Calculated properties

| formula | space group | case | functional | calculated smallest direct gap [eV] | hole eff. mass (directional harmonic avg.) [m₀] | E(ε) − E(0) [meV atom⁻¹] | uniaxial tensile stress (negative in compression) [GPa] | lab value |
|---|---|---|---|---|---|---|---|---|
| orthorhombic ZrS3 (zirconium trisulfide) | Cmcm, orthorhombic | +1% uniaxial strain along [001] | HSE06+D3 | 1.940 | 0.962 | 0.893 | 1.397 | unstrained ZrS3 (P21/m): hole mass 0.49 m_e (along a, nano-ARPES); unstrained ZrS3 (ZrSe3 type, P21/m): smallest direct gap 2.57 eV (single crystal, E perpendicular to b, optical absorption) |